Within DFT-PBE, hexagonal Li3Cl2Br [No. 187] is found to have a low-frequency dielectric constant of 23.0.

trigonal MgPb2Zn3Se6 [No. 157] was studied in DFT (LDA), where its calculated bandgap energy equals 0.48 eV.

hexagonal SiO2 (silicon(IV) oxide) [No. 180] was studied in CHGNet 0.3.0 (machine-learned potential) (remark: without LO-TO splitting), where its highest optical phonon frequency at Γ equals 1133 1/cm. Experiment gives SiO2 (P42/mnm) a highest zone-centre phonon of 966.2 cm⁻¹ (Raman).

orthorhombic YAuS2O8 [No. 38] (at 10 GPa) was studied in SCAN, where its calculated lowest direct band-gap energy E_dir equals 2.406 eV.

Fe2Co3Ni3 [P-4m2] (-0.5% biaxial strain in the (001) plane) was studied in DFT (LDA), where its lattice strain perpendicular to the (001) planes equals 0.600 %.

hexagonal TiNbN2 [No. 187] (+3% uniaxial strain along [0001]) was studied in DFT-PBEsol, where its lattice parameter along the a axis equals 2.920 Å, its unit-cell parameter c equals 5.455 Å, its calculated density equals 6.958 g/cm3, its ⟨dNN⟩ equals 2.161 Å, its shortest Nb–neighbor distance in the first coordination shell equals 2.183 Å and its distance from Nb to its farthest first-shell neighbor equals 2.183 Å.

Within DFT-PBE, orthorhombic ordered Ta0.5Nb0.5N [No. 44] (remark: doubtful) is found to have a low-frequency dielectric constant of 25.6.

monoclinic ScGa3O6 [No. 8] was studied in PW91 (remark: doubtful), where its harmonic average of the effective mass of holes over crystal directions equals 1.085 m_e.

trigonal ordered Ta1.5Nb1.5C2 [No. 156] was studied in DFT (LDA) (remark: doubtful: it includes the strain energy of another functional's geometry), where its E_form equals -0.41 eV atom⁻¹.

Within DFT-PBEsol, AuMn [Pm-3m] (remark: not the ground state) is found to have a net spin moment of 2.02 μB/atom.

CuGaS2 [P4/mmm] (+3% uniaxial strain along [001]) was studied in DFT-PBEsol, where its density of states N(E) averaged over approximately EF ± 0.2 eV equals 0.385 states/eV per atom, its average vF equals 6.835 10⁵ m/s, its strain-induced change in total energy equals 6.715 meV atom⁻¹ and its tension-positive uniaxial stress equals 4.359 GPa.

monoclinic PtCo2NiSi4 [No. 6] was studied in DFT-PBE, where its E_form equals -0.58 eV atom⁻¹.